- AgAu2 (space group Cmcm): EAM (force field) volume 17 Å^3/atom
- ScSbSe2Te (space group P2/m): PET-MAD-S 1.6+D3(BJ) (machine-learned potential) volume 27 Å^3/atom
- ScGaO3 (space group Pnma): MACE-MPA-0 (machine-learned potential) volume 10 Å^3/atom
- Ta3AlC2 (space group P63/mmc), +1% biaxial strain in the (0001) plane: PET-OMAD-S (machine-learned potential) volume 13 Å^3/atom; vs measured: unstrained Ta3AlC2 (P63/mmc): volume 13.32 Å³/atom (293 K, diffraction)